First-principles data

Within r²SCAN, CsNa₂Cu₃P₂ (space group R3̄m) is found to have an E_f of -0.40 eV per atom. Ce3Th2O9 (space group Cm) was studied in r2SCAN+U, where its average Bader volume of Ce equals 17.8 Å3, its average Bader volume of Th equals 17.3 Å3 and its average Bader volume of O equals 14.3 Å3. Within r²SCAN, HfZrB4 (space group Pmmm) is found to have an elastic shear modulus of 246 GPa, a Young's modulus E of 555 GPa, a negative ratio of transverse to axial strain of 0.13, a D_calc of 8.59 g cm⁻³, a bulk modulus −V(∂P/∂V) of 250 GPa and an elastic anisotropy (universal index) of 0.15. Experimentally, HfZrB4 (alloy, P6/mmm) has a Young's modulus of 528.2 GPa (98% dense, micro-indentation). Within r²SCAN, Mg₃Ni₂Cu (space group Cmmm) is found to have a plasma energy ħω_p of 6.06 eV, an rms electron group velocity at EF of 6.69 ×10⁵ m/s, a resistivity–mean free path product (ρλ) of 9.60 ×10⁻¹⁶ Ω m², a smallest intraband plasma frequency of 4.88 eV, a highest plasma frequency ωp in any direction of 6.67 eV and a figure of merit ρλ along the optimal transport axis of 8.17 ×10⁻¹⁶ Ω m².